Ga2 O3 (Cc)
functional: r²SCAN+rVV10
volume: 13.6 Å³ per atom
measured: Ga2 O3 (C2/m): volume 10.44 Å³/atom (273 K, diffraction)

D022 HfGa₃ (I4/mmm)
functional: r2SCAN
shear modulus: 83 GPa
Young's modulus: 200 GPa